Task: estimate the PBEsol result for HfNbN in Pmn21.
Answer: vL (polycrystal) 5.980 km/s, aggregate shear-wave velocity VS 3.412 km/s and elastic Debye temperature θD 468.4 K

Task: estimate the MS2 result for VMo2 in No. 139.
Answer: density of states within about 0.2 eV of the Fermi energy 0.515 states/eV per atom and mean carrier speed at the Fermi energy 6.828 10⁵ m/s

Task: estimate the r2SCAN result for Fe2Ni2Al in No. 166.
Answer: D_calc 7.321 g/cm^3, mean NN distance 2.448 angstrom, lattice constant a 3.990 angstrom, c lattice constant 12.64 angstrom and Ni-site bond length averaged over the 8 nearest neighbours 2.466 angstrom

Task: estimate the r2SCAN+D3(BJ)-ATM result for Mg2SiO4 in No. 164 ((0001) plane strained biaxially by +3%).
Answer: low-frequency dielectric constant 9
Experimentally, unstrained Mg2SiO4 (forsterite, orthorhombic, Pnma) has a static permittivity of 6.2.

Task: estimate the PBEsol result for BaPtPb3 in No. 107.
Answer: elastic modulus C44 13.76 GPa, νH 0.372, vL (polycrystal) 2.697 km/s, aggregate shear-wave velocity VS 1.219 km/s and elastic Debye temperature θD 132.8 K

Task: estimate the r2SCAN result for BaIrRhB2 in No. 119.
Answer: density of states within about 0.2 eV of the Fermi energy 0.221 states/eV per atom, Drude plasma energy ħω_p averaged over directions 2.738 eV, intraband plasma frequency ωp (E ∥ ab) 2.942 eV, ωp ∥ c 2.273 eV, direction-averaged ρλ 32.56 10⁻¹⁶ Ω m² and basal-plane ρλ 28.26 10⁻¹⁶ Ω m²

Task: estimate the PBEsol result for TiPt4 in No. 87.
Answer: density of states within about 0.4 eV of the Fermi energy 1.104 states/eV per atom, isotropic shear modulus μ (Hill approximation) 95.28 GPa, VRH Young's modulus 255.0 GPa, elastic modulus C11 385.4 GPa, elastic modulus C12 186.2 GPa and elastic modulus C13 217.4 GPa

Task: estimate the r2SCAN result for HfRh2Zn in No. 139 (with the lattice vectors of TaRh2Zn).
Answer: min. optical phonon freq. at Γ (imag. as negative) 146.0 1/cm

Q: What does r2SCAN give for monoclinic LiMnO2 (remark: not the ground state)?
A: The maximum local spin moment is 3.419 μB.
Experimentally, LiMnO2 (Pmmn) has an ordered moment of 3.69 μB (for Mn, at 11 K, by neutron diffraction, on a powder).

Q: What does r2SCAN give for MgCu2VTe4 in No. 121?
A: The D_calc is 5.219 g/cm^3, the mean NN distance is 2.616 angstrom, the lattice constant a is 6.134 angstrom, the c lattice constant is 12.05 angstrom and the V-site bond length averaged over the 4 nearest neighbours is 2.605 angstrom.

Q: What does r2SCAN give for RbAuS2 in No. 47?
A: The direction-averaged hole mass mh (harmonic mean) is 0.820 m₀.

Task: estimate the HSE06 result for MnNi2Al in No. 225.
Answer: cell volume per atom 12 Å³/atom

Q: What does r2SCAN+D3(BJ)+SOC give for LaZrN2 in No. 166?
A: The E_form is -1.8 eV per atom.

Q: What does HSE06 give for Mg2Sc3Ag in No. 123?
A: The cell volume per atom is 22 Å³/atom.

Q: What does PBEsol give for ordered Mg0.25Hg0.25Zn0.5Te0.25Se0.75 in No. 8 (remark: doubtful)?
A: The average ε∞ is 8.150 and the mean long-wavelength refractive index is 2.855.

Task: estimate the SCAN result for A15 Mo3Ir (under 5 GPa pressure).
Answer: density of states within about 0.2 eV of the Fermi energy 0.952 states/eV per atom

Task: estimate the GW (G0W0@HSE06) result for BeZnSe2 in No. 122.
Answer: calculated energy band gap 4.2 eV

Q: What does HSE06 give for MnP-type NiSi ((100) plane strained biaxially by -1%)?
A: The cell volume per atom is 12 Å³/atom.
Measurements on unstrained NiSi (Pnma) find a volume of 12.10 Å³/atom (diffraction).

Q: What does r2SCAN+D3(BJ) give for Ba2TaO4 in No. 139 (under 6 GPa pressure)?
A: The cell volume per atom is 15 Å³/atom.

Q: What does ωB97X give for ordered Rb0.5Na0.5Au2P in No. 82?
A: The calculated direct gap Eg,dir is 4.667 eV.

Task: estimate the PBEsol result for Zn4SeTe3 in R3m.
Answer: E_form -0.4 eV per atom

Task: estimate the PBEsol result for MgGaInSe2Te2 in No. 5.
Answer: aggregate shear-wave velocity VS 1.767 km/s and elastic Debye temperature θD 189.7 K

Q: What does HSE06+BSE give for tetragonal CHN (under 1.5 GPa pressure)?
A: The binding energy of the lowest zero-momentum exciton is 3.820 eV, the energy of the first bright exciton is 5.466 eV and the RI at 589 nm (incl. excitons) is 1.687.

Q: What does EAM (force field) give for PdPt5Ag2 in No. 71 (-0.8% [001] uniaxial strain)?
A: The cell volume per atom is 15 Å³/atom.